[r²SCAN] GaMnNi2 (I4/mmm, tetragonal), (112) surface: work function φ = 4.69 eV
[r²SCAN] Rh2P (Fm-3m, cubic): density = 9.42 g/cm^3, energy above the lowest-energy combination of other phases = -213 meV per atom, crystal binding energy relative to isolated atoms = 5.59 eV per atom, DOS at EF = 0.30 per eV per atom; vs experiment: density = 9.13 g/cm³ (cubic)
[r²SCAN] Zn3MnS4 (I-42m): total magnetic moment per atom = 0.00 μ_B/atom
[AFQMC on cohesion (against r²SCAN)] ZnCu2Cl4 (I-42m, tetragonal): ΔE_coh (AFQMC − DFT) = 0.02 eV per atom
[r²SCAN+U] FeO (I4/mmm, tetragonal): E_f = -1.42 eV per atom; vs experiment: FeO (wüstite, Fm-3m): formation enthalpy = -272 kJ/mol (298.15 K, actual composition about Fe0.95O)
[r²SCAN+rVV10] BiGeTe3 (P-31m): bulk modulus B0 = 24 GPa
[r²SCAN] In2GeTe (I-42d, tetragonal), (110) surface: ionization potential = 4.81 eV
[r²SCAN] CaB2C6 (Fmm2, orthorhombic), (010) surface: surface formation energy = 0.99 J m⁻²
[HSE] Bi4Sr8O17 (Cm, monoclinic): calculated bandgap = 1.94 eV
[the RPA on formation and cohesion (on r²SCAN's orbitals)] BeB2C2 (Pmmn, orthorhombic): E_coh (RPA) = 5.90 eV per atom, ACFDT-RPA formation energy = -0.19 eV per atom
[HSE] GaSb: calculated bandgap = 0.88 eV; vs experiment: band gap = 0.8 eV (80 K, optical absorption edge)
[r²SCAN] AgSnF6 (P-1): density = 4.86 g/cm^3, energy above the lowest-energy combination of other phases = -33 meV per atom, crystal binding energy relative to isolated atoms = 3.60 eV per atom
[r²SCAN] Ni2Ta4C (Fd-3m, cubic): total magnetic moment per atom = 0.00 μ_B/atom
[PBEsol, harmonic] SrLaAu3 (Cmcm): lowest Γ-point optical phonon frequency (PBEsol, negative if imaginary) = 27 cm⁻¹, highest Γ-point phonon frequency without LO-TO splitting (PBEsol) = 140 cm⁻¹, lowest cell-doubling zone-boundary phonon frequency from PBEsol (imaginary frequencies given as negative) = 14 cm⁻¹, most negative phonon frequency (PBEsol, 0 if no imaginary modes) = 0 cm⁻¹, maximum phonon frequency (PBEsol) = 148 cm⁻¹, average phonon frequency (PBEsol) = 82 cm⁻¹
[r²SCAN] MnNi3Ge2 (P63/mmc): shear elastic modulus = 57 GPa, Young's modulus = 152 GPa
[r²SCAN] NbTi3C2 (R-3m, rhombohedral), (01-15) surface: surface formation energy = 2.25 J m⁻²